First-principles data

[GGA-PBEsol] Cs2NaLi2Br5 (space group #1), +3% strain applied along the [100] axis: unit-cell parameter a = 4.595 Å, lattice parameter b = 8.030 Å, cell parameter along the c axis = 10.02 Å, theoretical density = 3.528 g/cm^3, mean nearest-neighbor separation = 2.801 Å, distance from cesium to the closest atom in its first coordination shell = 3.468 Å
[PET-MAD-S 1.6 (machine-learned potential)] ZnAuAg3 (space group #8), ordered, space group Cm, 100% unlike pairs: atomic volume = 16.8 Å³ per atom
[LC-ωPBE] HgZn2Cd2STe4 (space group #1): calculated VBM–CBM gap = 5.96 eV
[BEEF-vdW] Ni2AgAl4 (space group #160): atomic volume = 14.7 Å³ per atom
[r2SCAN meta-GGA] GdAg2In (space group #221): density of electronic states g(E) within roughly 0.4 eV on either side of the Fermi level = 0.524 states/eV per atom, near-E_F spin polarization = 26.66 %, highest spin moment of any atom = 7.104 μ_B
[HSE06 hybrid DFT] Ba2Zn2PSbO (space group #8): theoretical density = 5.696 g/cm^3, mean nearest-neighbor separation = 2.427 Å, unit-cell parameter a = 12.43 Å, lattice parameter b = 4.195 Å, cell parameter along the c axis = 7.622 Å, angle β between the conventional lattice vectors a and c = 122.6 deg
[GGA-PBEsol] Hg5SSeTe3 (space group #160), (0001) biaxial strain, ε = +1.6%: total energy per atom referenced to zero strain = 3.778 meV/atom, avg. in-plane stress (+ = tension) = 1.198 GPa
[HSE06 hybrid DFT] Ta6FeSb2 (space group P-62m): wavenumber of the lowest-lying optical phonon at the Brillouin zone centre (negative if imaginary) = 51.00 cm-1
[PET-OMat-S (machine-learned potential)] SrCu2Se2 (space group #15) (remark: without LO-TO splitting): highest Γ-point phonon frequency = 249 cm-1
[rev-vdW-DF2] Cu3Sn4GeO8 (space group #6), at a pressure of 3 GPa: density of electronic states g(E) within roughly 0.4 eV on either side of the Fermi level = 0.356 states/eV per atom, near-E_F spin polarization = -30.82 %, highest spin moment of any atom = 0.264 μ_B
[r2SCAN meta-GGA] CsO3I (space group #160): atomic volume = 20.5 Å³ per atom [measured: volume = 20.37 Å³/atom (296 K, diffraction)]
[WC] AgCuHgSiS4 (space group #82): calculated direct gap E_g,dir = 0.326 eV